| Crystal | Symmetry | Case | Method | Remark | Cell volume per atom [Å³/atom] | observed |
|---|---|---|---|---|---|---|
| Mg4CdZnO6 | C2/m | - | HSE06 | - | 10 | - |
| TiPd | P4/nmm | - | EAM (force field) | - | 17 | TiPd (Pm-3m): volume = 16.08 Å³/atom (diffraction) |
| AgCuHgGeSe4 | I-4 | - | HISS | - | 25 | - |
| In2Al2N3P | Cm | +1.5% uniaxial strain along [001] | LDA | - | 15 | - |
| Ca2RuIrGaSi | Pmm2 | - | PBEsol | - | 20 | - |
| TiNbVW | F-43m | - | r2SCAN+D3(BJ) | - | 16 | - |
| Fe4Al3 | I4/mmm | uniaxial [001] strain of +3% | MEAM (force field) | - | 13 | - |
| Ti2ZnN | P6_3/mmc | uniaxial [1-100] strain of +1.2% | PBEsol | - | 13 | - |
| Y3AlN4 | R3m | - | BLYP | - | 17 | - |
| chalcopyrite MgSiN2 | I-42d | - | LDA | - | 10 | - |
| Nb2WCN2 | Pm | - | PBEsol | - | 11 | - |
| Ca3SeTe2 | Immm | - | rev-vdW-DF2 | - | 30 | - |
| KRbRuSe2Cl4 | I-4m2 | - | r²SCAN | - | 27 | - |
| MoAgNi2 | I4/mmm | - | HISS | - | 13 | - |
| VTiSiC3 | P3m1 | - | HSE06 | - | 11 | - |
| Hg2Zn2SeTe3 | P-4m2 | - | vdW-DF | - | 34 | - |
| Zn3SnS4 | P4/mmm | - | PET-OMAD-S (machine-learned potential) | - | 18 | - |
| Hf6Nb2MoIn3 | Cmmm | - | HSE06 | - | 21 | - |
| V3Mo2 | R-3m | - | r2SCAN+SOC | - | 14 | - |
| Mg6SO3Se2 | P1 | at 3 GPa | r²SCAN | - | 15 | - |
| CaMgTi2O6 | R3 | - | SOGGA | - | 11 | - |
| Fe2Si | P-3m1 | - | HSE06 | doubtful: the cells may be in different spin or electronic states, so their differences needn't come from the stated change | 12 | - |
| Ga2Al2N3Sb | Cm | - | HSE06 | - | 15 | - |
| LiZrSe2 | P-3m1 | - | HSEsol | - | 19 | - |